With PET-MAD-S 1.6 (machine-learned potential), we obtain for GeSb2Se4 [I-4m2] an atomic volume of 26.3 Å3/atom. Calculations on InAlPSb [R3m] (-1% (0001) biaxial strain) with DFT-LDA yield an atomic volume of 26.1 Å3/atom. Calculations on YScAuGa [P-43m] with DFT (PBEsol) yield an atomic volume of 20.5 Å3/atom. Calculations on WPBr [P-6m2] with PBE+D3(BJ) yield an atomic volume of 17.8 Å3/atom. Calculations on MoRu [P-6m2] with DFT (PBEsol) yield an atomic volume of 14.3 Å3/atom. Calculations on RuCo2Si6 [P-3m1] (under 10 GPa pressure) with PET-OMat-S (machine-learned potential) yield an atomic volume of 12.9 Å3/atom. Calculations on InYAl2N4 [P3m1] with DFT (PBE) yield an atomic volume of 13.8 Å3/atom. Calculations on L10 PtPd (-0.75% (001) biaxial strain) with EAM (force field) yield an atomic volume of 14.7 Å3/atom. With DFT (PBE), we obtain for CoPd [P3m1] ([0001] axis strained uniaxially by +2.4%) an atomic volume of 13.5 Å3/atom. Calculations on SnGe5 [Imm2] (+1.6% (100) biaxial strain) with GFN1-xTB (tight binding) yield an atomic volume of 25.9 Å3/atom. Calculations on Ge2ZrNbO6 [P4/mmm] with SevenNet-0 (machine-learned potential) yield an atomic volume of 13.9 Å3/atom. With DFT (PBEsol), we obtain for ZrTiSe4 [I-4m2] (+3% uniaxial strain along [100]) an atomic volume of 23.9 Å3/atom. In the lab, unstrained ZrTiSe4 (P2/m) shows a volume of 23.13 Å³/atom (diffraction). Calculations on Mo2S3Se [P3m1] ([1-100] axis strained uniaxially by +0.5%) with MACE-MPA-0+D3(BJ) (machine-learned potential) yield an atomic volume of 18.4 Å3/atom. Calculations on Y2O3 [P42/nnm] with DFT (PBEsol) yield an atomic volume of 14.7 Å3/atom. Measurements on Y2O3 (Ia-3) find a volume of 15.07 Å³/atom (298 K, diffraction). With DFT (r2SCAN), we obtain for Y2Sc3N5 [R-3m] (-4.5% (0001) biaxial strain) an atomic volume of 11.8 Å3/atom. With PBE+D3(BJ), we obtain for GaB7N4P4 [Pmm2] (at 1 GPa) an atomic volume of 12.1 Å3/atom. With DFT (PBE), we obtain for In2PSb [R3m] (-2% (0001) biaxial strain) an atomic volume of 30.4 Å3/atom. With SCAN, we obtain for Pt2Sn [P63/mmc] (under 10 GPa pressure) an atomic volume of 15.9 Å3/atom. With PET-OMat-S (machine-learned potential), we obtain for Ni2InSb [Pmma] ([001] axis strained uniaxially by -1%) an atomic volume of 17.4 Å3/atom. With DFT (PBE), we obtain for Al8C3Si3 [Cm] (-2% (001) biaxial strain) an atomic volume of 15.5 Å3/atom. With PET-OMat-S (machine-learned potential), we obtain for Ru4GeSi3 [R3] (+1.5% biaxial strain in the (11-20) plane) an atomic volume of 13.9 Å3/atom. Calculations on Ga2AlSb3 [Imm2] ([100] axis strained uniaxially by -3%) with DFT (PBEsol) yield an atomic volume of 28.4 Å3/atom. Calculations on Sn2CGe [R3m] (-0.5% (10-10) biaxial strain) with SevenNet-0 (machine-learned potential) yield an atomic volume of 21.5 Å3/atom. Calculations on PtNiGeSi [Pmn21] ([010] axis strained uniaxially by +3%) with DFT-LDA yield an atomic volume of 13.9 Å3/atom. Calculations on ScNbH2 [Pmmm] ([100] axis strained uniaxially by +2.4%) with MACE-MPA-0 (machine-learned potential) yield an atomic volume of 11.7 Å3/atom. Calculations on Be12Pt [I4/mmm] (+1.5% uniaxial strain along [001]) with AM05 yield an atomic volume of 8.4 Å3/atom. Calculations on La3Sc3Tl2C2 [P-4m2] (-1.5% (001) biaxial strain) with DFT (PBEsol) yield an atomic volume of 22.2 Å3/atom. Calculations on Ge3C [P-4m2] with DFT-LDA yield an atomic volume of 16.0 Å3/atom. With PET-MAD-S 1.6 (machine-learned potential), we obtain for GaBNP [Cm] an atomic volume of 12.1 Å3/atom. With DFT (PBE), we obtain for TiMoN2 [P63/mmc] (-1% (0001) biaxial strain) an atomic volume of 9.7 Å3/atom. With DFT-LDA, we obtain for Ru3Cu4Al3 [Pm] an atomic volume of 12.4 Å3/atom. With PET-OMat-S (machine-learned potential), we obtain for Na3VO4 [I-42m] (at 4 GPa) an atomic volume of 14.4 Å3/atom.